First-principles data

When InCu3Au2 (No. 187) (cell parameters taken from Au2Ag3In) is calculated with r2SCAN+SOC, the calculated E_gap is 0.00 eV.
When MgYZr2C (P4/mmm) is calculated with SCAN, the formation enthalpy is -0.35 eV/atom.
We ran PET-OMat-S+D3(BJ) (machine-learned potential) on InSbS3 (Cmc21) and found that its lowest q = 0 optical phonon frequency ν_opt (minus sign if imaginary) is 34.86 cm^-1.
We ran SCAN on PtSrBaSi (No. 160) and found that its formation enthalpy is -0.82 eV/atom.
We ran PBEsol on ordered BaSe0.25Te0.75 (No. 65) (remark: without LO-TO splitting) and found that its top zone-centre optical mode is 122 cm^-1.
We ran BEEF-vdW on ordered HgSe0.75Te0.25 (No. 160) and found that its volume per atom is 33.5 Å³/atom.
When MgInAlS4 (I-4) is calculated with r2SCAN+D4, the max. Γ phonon freq. (computed cell) is 453.9 cm^-1.
We ran PBEsol on AlIn2P2Sb (No. 164) and found that its lowest q = 0 optical phonon frequency ν_opt (minus sign if imaginary) is 67.20 cm^-1.
We ran r2SCAN+rVV10 on In3Na (No. 139) and found that its formation enthalpy is -0.15 eV/atom.
We ran MS0 on Ga4GeSb2Te (No. 121) (remark: doubtful: the gap is so narrow that the bands may be inverted) and found that its effective mass of electrons is 0.02 m_0.
We ran HSE06 on ordered Zr0.5Ti0.5O2 (No. 7) (cell parameters taken from HfZrO4) and found that its calculated E_gap is 4.39 eV. Experimentally, unstrained Zr0.5Ti0.5O2 (alloy, Pbcn) has a band gap of 3.65 eV (diffuse reflectance at room temperature).
When ordered PbS0.25Te0.75 (No. 12) ([010] axis strained by +1.5%, remaining dimensions unchanged) is calculated with PBEsol (remark: doubtful), the relative permittivity εr (electronic contribution, averaged over directions) is 26.52 and the zero-frequency electronic refractive index (directional average) is 5.150.
When YRhNi2 (C2/m) is calculated with HSE12 (remark: doubtful: it relaxed to a cell whose proportions differ from the given one's by over 8%), the density of states within about 0.4 eV of the Fermi energy is 0.233 states/eV per atom, the spin polarization P close to the Fermi level is -28.81 % and the largest local spin magnetic moment μ_spin is 0.860 Bohr magnetons.
When ordered InSb0.75P0.25 (No. 8) (+2% axial strain in the [001] direction) is calculated with PBEsol (remark: without LO-TO splitting), the top zone-centre optical mode is 277 cm^-1.
When Sn4Ir4CuZn (No. 12) is calculated with PBEsol, the longitudinal wave speed cL in a polycrystal is 4.284 km/s, the transverse wave speed cT in a polycrystalline solid is 2.051 km/s and the elastic Debye temperature θD is 263.4 K.
When Ga4Ti2Lu (No. 139) ([001] axis strained by +3.6%, remaining dimensions unchanged) is calculated with PET-OMAD-S (machine-learned potential) (remark: without LO-TO splitting), the top zone-centre optical mode is 272 cm^-1.